Calculated properties

At the DFT-r2SCAN level, CuRhSe2 (R-3m) shows a conduction-band effective mass parallel to the ab plane of 0.32 mₑ and an electron m* (∥ c) of 0.26 mₑ. According to r2SCAN+U, Ba2Cu2CmNbO8 (No. 123) has a magnitude of the Cu spin magnetic moment with spin-orbit coupling of 0.59 Bohr magnetons and an absolute local spin moment on curium including SOC of 6.33 Bohr magnetons. At the DFT-r2SCAN level, Fe3Co (No. 139) shows a N_3d(EF) of Fe in states/(eV·Fe atom) of 0.30 and a N_3d(EF) of Co in states/(eV·Co atom) of 0.22. According to DFT-r2SCAN, Sc2Zr (No. 15) has a C44 of 34.1 GPa, a C55 of 34.3 GPa, a C66 of 38.4 GPa, a C15 of 1.6 GPa, a C25 of -0.8 GPa and a C35 of 2.6 GPa. According to DFT-r2SCAN, YTi4N6 (No. 63) has an interband part of Im ε(ω) at a photon energy of 3 eV of 12 and an interband part of Im ε(ω) at a photon energy of 5 eV of 9.4. At the DFT-r2SCAN level, MgInGa2 (Pmmn) shows an unscreened free-carrier plasma energy ħω_p of 8.49 eV, a smallest principal Drude plasma energy ħω_p of 7.77 eV, a lowest bulk plasmon energy of 12.50 eV, a negative of the ratio of the real to the imaginary part of the permittivity at 633 nm of 1.5, an opaque-surface solar absorptance α_sol of 13 % and a daylight transmittance of a 10 nm film of 11 %. According to DFT-r2SCAN, La2Au3Ga4Sn (P-4m2) has a lanthanum 5d occupation number per atom of 2.1, a centroid of the occupied La 5d PDOS (EF = 0) of -2.49 eV, a lanthanum 4f occupation number per atom of 0.2, a centroid of the occupied La 4f PDOS (EF = 0) of -1.80 eV, a gold 5d occupation number per atom of 9.5 and a centroid of the occupied Au 5d PDOS (EF = 0) of -5.30 eV. At the DFT-r2SCAN level, Mo2MnB2 (No. 71) shows a formation energy from the elements of -0.43 eV per atom. At the r2SCAN+rVV10 level, C4H12Cu2F4N2O4 (No. 15) shows a DOS effective mass md* of the conduction band of 18 mₑ, an effective density of states for electrons at T = 300 K of 1.9e+21 cm⁻³, an energy separation to the next conduction band of the same spin of 0.00 eV, a valence-band hole effective mass of 8.9 mₑ, an effective hole mass for density of states calculations of 11 mₑ and an effective DOS Nv (T = 300 K) of 9.1e+20 cm⁻³. At the DFT-r2SCAN level, AgMoSbO6 (No. 163) shows a silver 4d occupation number per atom of 9.8, a VBM-referenced center of mass of the occupied Ag 4d partial DOS of -1.38 eV, a molybdenum 4d occupation number per atom of 3.3, a VBM-referenced center of mass of the occupied Mo 4d partial DOS of -5.39 eV, an antimony 5s occupation number per atom of 0.7 and a VBM-referenced center of mass of the occupied Sb 5s partial DOS of -8.93 eV. At the DFT-r2SCAN level, aluminium tetraoxycarbide (No. 36) shows a calculated V(∂Eg^dir/∂V) of -5.54 eV and a K of 134 GPa. According to r2SCAN+U, KCuFe(PO4)2 (No. 14) has a V/N of 12.5 Å^3/atom. In experiments on it, the volume is 12.39 Å³/atom (293 K, diffraction). According to DFT-r2SCAN, LiMgIrO4 (No. 74) has a C44 of 73.3 GPa, a C55 of 61.8 GPa and a C66 of 46.1 GPa. According to r2SCAN+U+rVV10, CsMgTiI6 (No. 5) has a magnetic moment per atom of 0.11 μB/atom. According to r2SCAN+U+rVV10, NiTeO4 (No. 74) has an average volume of nickel atoms by Bader partitioning of 10.3 Å3, an average volume of tellurium atoms by Bader partitioning of 9.0 Å3 and an average volume of oxygen atoms by Bader partitioning of 13.6 Å3. At the DFT-r2SCAN level, Y3Ni4Ga4 (No. 217) shows a V/N of 17.5 Å^3/atom. At the r2SCAN+rVV10 level, manganese selenophosphate (No. 12) shows a conduction-band effective mass of 1.00 mₑ. According to DFT-r2SCAN, La4Ag2In5 (P2/m) has an average volume of lanthanum atoms by Bader partitioning of 24.9 Å3, an average volume of silver atoms by Bader partitioning of 25.8 Å3 and an average volume of indium atoms by Bader partitioning of 31.4 Å3. According to DFT-r2SCAN, TlBeInF4 (No. 11) has a formation energy from the elements of -2.60 eV per atom. At the DFT-r2SCAN level, MoSn2 (P6222) shows a V/N of 20.8 Å^3/atom. According to DFT-r2SCAN, BaBi7Ti6O24 (No. 1) has a first-neighbor distance r(Ti–O) of 1.74 angstrom, a first-neighbor distance r(Bi–O) of 2.18 angstrom and a first-neighbor distance r(Ba–O) of 2.70 angstrom. According to DFT-r2SCAN, CaMg3Pd2 (No. 191) has a V/N of 20.9 Å^3/atom. At the DFT-r2SCAN level, InIrO4 (No. 13) shows a first-neighbor distance r(Ir–O) of 1.92 angstrom and a first-neighbor distance r(In–O) of 2.12 angstrom. At the r2SCAN+rVV10 level, C14H16Ag2F6N6O8S2 (C2/m) shows an electron effective mass along the b axis of 1.6 mₑ and a me* at 4° from the ab-plane normal of 25 mₑ. According to r2SCAN+U, Th2PuO6 (No. 164) has a magnetic polarization J of 0.37 T. According to DFT-r2SCAN, V4W5Mo2 (No. 12) has a calculated band gap of 0.00 eV. At the r2SCAN+rVV10 level, Yb(NO3)3 (No. 14) shows a calculated band gap of 0.69 eV. At the DFT-r2SCAN level, La2Pd4InSi3 (No. 115) shows an interband part of Im ε(ω) at a photon energy of 0.5 eV of 86, an interband part of Im ε(ω) at a photon energy of 0.75 eV of 39, an interband part of Im ε(ω) at a photon energy of 1 eV of 23, an interband part of Im ε(ω) at a photon energy of 1.25 eV of 17, an interband part of Im ε(ω) at a photon energy of 1.5 eV of 15 and an interband part of Im ε(ω) at a photon energy of 2 eV of 13. According to DFT-r2SCAN, NiCuSi (P21/m) has a first-neighbor distance r(Ni–Si) of 2.30 angstrom and a first-neighbor distance r(Cu–Si) of 2.34 angstrom. According to DFT-r2SCAN, V6PdSi (Pm-3) has a N_3d(EF) of V in states/(eV·V atom) of 1.35, a N_4d(EF) of Pd in states/(eV·Pd atom) of 0.40 and a N_3p(EF) of Si in states/(eV·Si atom) of 0.23. According to r2SCAN+U, V7O13 (No. 1) has an effective DOS Nv (T = 300 K) of 1.5e+20 cm⁻³, a VB1–VB2 splitting in the spin channel of the VBM of 0.06 eV and an energy offset to the valence-band maximum of the other spin channel of 1.93 eV. At the DFT-r2SCAN level, Ni2ZnSn (No. 225) shows a V/N of 13.4 Å^3/atom.